DFT results

SnSSe (space group C2/m), +0.5% strain applied along the [010] axis by PBE+D3(BJ) -> mean atomic volume 24 Å3/atom
FeC₂N₂S₂ (space group C2/m) by LDA -> largest on-site spin moment 0.000 Bohr magnetons; vs measured: ordered moment = 4.95 μB (for Fe, 10 K, neutron powder diffraction)
NbRu₂ (space group P6₄22), at a pressure of 4.5 GPa by revTPSS -> DOS within ~0.2 eV of EF 1.213 states/eV per atom
CoAgAl (space group I4mm), +0.8% strain applied along the [001] axis by PET-OMAD-S (machine-learned potential) -> strain-induced change in total energy 0.168 meV per atom, uniaxial stress (+ tensile, − compressive) 0.609 GPa